DFT results

formula, symmetry, system, functional, remark, result, experiment
scheelite-type SrMoO4, I41/a, "Rh_Sr defect, 1 in 4", DFT (r2SCAN), -, theoretical largest energy gap near the Fermi level 1.259 eV; theoretical HOMO-LUMO energy gap ΔE_HL 1.259 eV, -
RbScTe2, R-3m, "Bi substituting for Te, 1 in 14", r²SCAN+D3(BJ)-ATM, -, theoretical largest energy gap near the Fermi level 0.866 eV; theoretical HOMO-LUMO energy gap ΔE_HL 0.000 eV, -
tetragonal potassium silver vanadium oxide KAg2VO4, I-42m, "neutral vanadium-on-Ag antisite defect, 32-atom cell", DD-RSH-CAM, doubtful, theoretical largest energy gap near the Fermi level 1.014 eV, -
cubic Ti-Ir-Zn-Ga compound TiIrZnGa, F-43m, -, DD-r²SCANH, -, theoretical largest energy gap near the Fermi level 0.563 eV; theoretical HOMO-LUMO energy gap ΔE_HL 0.563 eV, -
rhombohedral cadmium zinc telluride CdZn5Te6, R3, -, DD-PBE0, -, theoretical largest energy gap near the Fermi level 1.864 eV; theoretical HOMO-LUMO energy gap ΔE_HL 1.864 eV, -
CsNiCl3-type CsCdBr3, -, "Hg_Cd defect, 1 in 12", hybrid DFT (HSE06), -, theoretical largest energy gap near the Fermi level 3.659 eV; theoretical HOMO-LUMO energy gap ΔE_HL 3.659 eV, undoped CsCdBr3 (P63/mmc): optical gap 4.1 eV (experimental value quoted from earlier work)
Mg2Cd5HgTe8, Cm, "Sb substituting for Te (site 4 of 6), 6.25% Sb", DD-r²SCANH, "doubtful: a missing or small moment may come from starting with too little spin, or none", theoretical largest energy gap near the Fermi level 1.363 eV; total magnetization of the cell 0.000 μ_B; max. atomic spin moment m_s 0.000 μ_B, -
ZrSe2I2, -, ultrathin sheet, HSEsol, -, theoretical largest energy gap near the Fermi level 2.165 eV; theoretical HOMO-LUMO energy gap ΔE_HL 2.165 eV, -
InN, F-43m, "Re substituting for In, 1 in 16", PBE0, -, theoretical largest energy gap near the Fermi level 0.338 eV; theoretical HOMO-LUMO energy gap ΔE_HL 0.000 eV, "undoped InN (zincblende, F-43m): band gap 0.61 eV (direct)"
triclinic magnesium lead tin telluride MgPb3Sn2Te6, P-1, "neutral v_Te defect (next to 3 Pb and 3 Sn), 36-atom cell", r²SCAN+rVV10, -, theoretical largest energy gap near the Fermi level 0.405 eV; theoretical HOMO-LUMO energy gap ΔE_HL 0.405 eV, -
tetragonal cesium silver fluoride Cs2AgF5, P4/mmm, -, r²SCAN-L, -, theoretical largest energy gap near the Fermi level 3.820 eV; theoretical HOMO-LUMO energy gap ΔE_HL 0.000 eV, -
BaHfAs2O8, P-3, -, LAK, -, theoretical largest energy gap near the Fermi level 4.902 eV; theoretical HOMO-LUMO energy gap ΔE_HL 4.902 eV, -
rhombohedral tin sulfide SnS2, R-3m, "Pd_Sn defect (site 2 of 2), 1 in 12", GAM, -, theoretical largest energy gap near the Fermi level 1.123 eV; theoretical HOMO-LUMO energy gap ΔE_HL 1.123 eV, SnS2 (P-3m1): band gap 2.1 eV (n-type)
orthorhombic Ga8PAs7, Fmm2, -, DFT-PBEsol, -, theoretical largest energy gap near the Fermi level 0.587 eV; theoretical HOMO-LUMO energy gap ΔE_HL 0.587 eV, -
triclinic calcium chromium nitride Ca2CrN3, P-1, "Mg_Ca defect (site 1 of 2), 1 in 12", B3PW91, -, theoretical largest energy gap near the Fermi level 2.365 eV; theoretical HOMO-LUMO energy gap ΔE_HL 2.365 eV, -
B6P5As, Cm, "neutral P vacancy (site 4 of 5), 24-atom cell", hybrid DFT (HSE06), "doubtful: the cell, or its vacuum, may be too small for this result", theoretical largest energy gap near the Fermi level 1.584 eV; theoretical HOMO-LUMO energy gap ΔE_HL 1.584 eV, -